Task: estimate the GGA-PBEsol result for L10 PdFe.
Answer: electronic density of states near the Fermi level (within about 0.2 eV) 0.638 states/eV per atom, Fermi velocity averaged over the Fermi surface 4.895 10⁵ m/s, spin polarization near the Fermi level -57.59 %, polycrystalline shear modulus in the Voigt-Reuss-Hill approximation 89.60 GPa, aggregate Young's modulus Y (VRH) 233.4 GPa and elastic constant C11 364.9 GPa

Q: What does PBEsol+D3(BJ) give for tetragonal HgBr (I4_1/amd)?
A: The electronic density of states near the Fermi level (within about 0.2 eV) is 0.503 states/eV per atom.

Task: estimate the GGA-PBE result for rhombohedral LaScCO (R3m) (remark: doubtful).
Answer: electronic density of states near the Fermi level (within about 0.2 eV) 0.106 states/eV per atom

Task: estimate the RPBE result for orthorhombic C3Si5 (Pmm2).
Answer: electronic density of states near the Fermi level (within about 0.2 eV) 0.234 states/eV per atom

Q: What does GGA-PBEsol give for trigonal HfMoCN (P3m1) (under biaxial strain of -3% in the (0001) plane, other dimensions fixed)?
A: The electronic density of states near the Fermi level (within about 0.2 eV) is 0.337 states/eV per atom, the Fermi velocity averaged over the Fermi surface is 3.726 10⁵ m/s, the energy relative to the unstrained structure is 49.19 meV atom⁻¹ and the half-trace of the in-plane stress tensor (compression negative) is -24.99 GPa.

Task: estimate the revTPSS result for rhombohedral Hf2Ta3C5 (R-3m).
Answer: electronic density of states near the Fermi level (within about 0.2 eV) 0.250 states/eV per atom

Q: What does DFT-LDA give for fluorite-type PtAl2 (Fm-3m) (under biaxial strain of +2% in the (001) plane, other dimensions fixed)?
A: The electronic density of states near the Fermi level (within about 0.2 eV) is 0.404 states/eV per atom and the Fermi velocity averaged over the Fermi surface is 9.739 10⁵ m/s.

In experiments on NbN (Fm-3m), the shear modulus is 165 GPa (Voigt average of elastic constants measured by neutron scattering), the Young's modulus is 360 GPa (cubic, 298 K), the C11 is 608 GPa (295 K, neutron scattering) and the C12 is 134 GPa (295 K, neutron scattering).
Task: estimate the GGA-PBE result for cubic NbN (Fm-3m).
Answer: electronic density of states near the Fermi level (within about 0.2 eV) 0.463 states/eV per atom, Fermi velocity averaged over the Fermi surface 8.386 10⁵ m/s, polycrystalline shear modulus in the Voigt-Reuss-Hill approximation 132.7 GPa, aggregate Young's modulus Y (VRH) 348.4 GPa, elastic constant C11 667.4 GPa and elastic constant C12 131.9 GPa

Task: estimate the rev-vdW-DF2 result for orthorhombic Ca2GaPb (Amm2).
Answer: electronic density of states near the Fermi level (within about 0.2 eV) 0.351 states/eV per atom and Fermi velocity averaged over the Fermi surface 4.277 10⁵ m/s

Q: What does SCAN give for RuRh (P-6m2)?
A: The electronic density of states near the Fermi level (within about 0.2 eV) is 1.033 states/eV per atom, the Fermi velocity averaged over the Fermi surface is 4.909 10⁵ m/s and the energy relative to the CuPt-type phase is -27.22 meV atom⁻¹.

Q: What does GGA-PBEsol give for Fe6CoPtNi2 (P4mm)?
A: The electronic density of states near the Fermi level (within about 0.2 eV) is 0.905 states/eV per atom, the spin polarization near the Fermi level is -45.93 % and the largest on-site spin moment is 2.747 Bohr magnetons.

Q: What does LDA (VWN) give for tetragonal Co2HfSi2 (I4/mmm) (under biaxial strain of +2.4% in the (001) plane, other dimensions fixed)?
A: The electronic density of states near the Fermi level (within about 0.2 eV) is 0.613 states/eV per atom.

Q: What does r²SCAN give for monoclinic WMo3N4 (C2/m) (biaxially strained by -2.4% in the (100) plane) (remark: doubtful: the cell may not be fully relaxed)?
A: The electronic density of states near the Fermi level (within about 0.2 eV) is 0.460 states/eV per atom.

Task: estimate the PBEsol+SOC result for hexagonal close-packed La (biaxially strained by +0.8% in the (0001) plane).
Answer: electronic density of states near the Fermi level (within about 0.2 eV) 1.994 states/eV per atom

Q: What does GGA-PBEsol give for hexagonal ZrNbN2 (P-6m2) (biaxially strained by +1% in the (0001) plane)?
A: The electronic density of states near the Fermi level (within about 0.2 eV) is 0.416 states/eV per atom, the Fermi velocity averaged over the Fermi surface is 4.189 10⁵ m/s, the energy relative to the unstrained structure is 4.258 meV atom⁻¹ and the half-trace of the in-plane stress tensor (compression negative) is 6.009 GPa.

Task: estimate the GGA-PBE result for cubic NiMo2 (Fm-3m).
Answer: electronic density of states near the Fermi level (within about 0.2 eV) 1.299 states/eV per atom and Fermi velocity averaged over the Fermi surface 3.495 10⁵ m/s

Q: What does AM05 give for orthorhombic Sb2V2P3Cl3 (Pmm2) (P = 0.5 GPa)?
A: The electronic density of states near the Fermi level (within about 0.2 eV) is 0.709 states/eV per atom, the spin polarization near the Fermi level is 40.59 % and the largest on-site spin moment is 1.799 Bohr magnetons.

Task: estimate the r²SCAN result for tetragonal CoAl2 (I4/mmm).
Answer: electronic density of states near the Fermi level (within about 0.2 eV) 0.474 states/eV per atom, Fermi velocity averaged over the Fermi surface 3.262 10⁵ m/s, polycrystalline shear modulus in the Voigt-Reuss-Hill approximation 67.24 GPa, aggregate Young's modulus Y (VRH) 176.9 GPa and Hill-averaged Poisson ratio 0.315

Q: What does GGA-PBE give for monoclinic TiW3 (P2/m) (uniaxially strained by +0.75% along [001])?
A: The electronic density of states near the Fermi level (within about 0.2 eV) is 0.865 states/eV per atom, the energy relative to the unstrained structure is 0.741 meV atom⁻¹ and the applied uniaxial stress (σ > 0 for tension) is 1.756 GPa.

Task: estimate the DFT-LDA result for Ta6AuPd (Pm-3).
Answer: electronic density of states near the Fermi level (within about 0.2 eV) 1.196 states/eV per atom

Q: What does GGA-PBE give for a sheet of ReMoO6?
A: The electronic density of states near the Fermi level (within about 0.2 eV) is 0.196 states/eV per atom.

Q: What does GGA-PBE give for NiCoB2 (P21/m)?
A: The electronic density of states near the Fermi level (within about 0.2 eV) is 0.505 states/eV per atom.

Task: estimate the PBE+D3 result for tetragonal BaAl4 (I4/mmm) (under biaxial strain of +4.5% in the (001) plane, other dimensions fixed).
Answer: electronic density of states near the Fermi level (within about 0.2 eV) 0.316 states/eV per atom, energy relative to the unstrained structure 30.44 meV atom⁻¹ and half-trace of the in-plane stress tensor (compression negative) 4.120 GPa

Q: What does GGA-PBEsol give for rhombohedral NiAgAl2 (R-3m) (remark: doubtful)?
A: The electronic density of states near the Fermi level (within about 0.2 eV) is 0.354 states/eV per atom.

In the lab, Ni (Fm-3m) shows an ordered moment of 0.6 μB (fcc, for Ni, 0 K, neutron diffraction).
Task: estimate the SCAN result for Ni.
Answer: electronic density of states near the Fermi level (within about 0.2 eV) 1.109 states/eV per atom, Fermi velocity averaged over the Fermi surface 3.837 10⁵ m/s, spin polarization near the Fermi level -75.33 % and largest on-site spin moment 0.876 Bohr magnetons

Task: estimate the r²SCAN+SOC result for Sr2NbTiO6 (P4/mmm) (+2% uniaxial strain along [001], other dimensions held).
Answer: electronic density of states near the Fermi level (within about 0.2 eV) 0.211 states/eV per atom

Q: What does DFT-LDA give for Ta2SiGe (Pmmm) (at 6 GPa)?
A: The electronic density of states near the Fermi level (within about 0.2 eV) is 0.391 states/eV per atom and the Fermi velocity averaged over the Fermi surface is 8.500 10⁵ m/s.

Q: What does GGA-PBE give for tetragonal CoNi2Ge6 (I4/mmm) (biaxially strained by +0.5% in the (001) plane)?
A: The electronic density of states near the Fermi level (within about 0.2 eV) is 0.414 states/eV per atom, the energy relative to the unstrained structure is 0.307 meV atom⁻¹ and the half-trace of the in-plane stress tensor (compression negative) is 0.709 GPa.

Task: estimate the BLYP result for rhombohedral SbAlP2 (R3m) (remark: doubtful).
Answer: electronic density of states near the Fermi level (within about 0.2 eV) 0.080 states/eV per atom

Task: estimate the WC result for orthorhombic TiSi (Cmmm) (biaxially strained by -1% in the (001) plane).
Answer: electronic density of states near the Fermi level (within about 0.2 eV) 0.553 states/eV per atom

Task: estimate the PBEsol+D3(BJ) result for monoclinic AlB4N3Sb2 (Cm).
Answer: electronic density of states near the Fermi level (within about 0.2 eV) 0.084 states/eV per atom

Task: estimate the revPBE result for tetragonal CuO (P4_2/mmc).
Answer: electronic density of states near the Fermi level (within about 0.2 eV) 0.569 states/eV per atom and Fermi velocity averaged over the Fermi surface 2.890 10⁵ m/s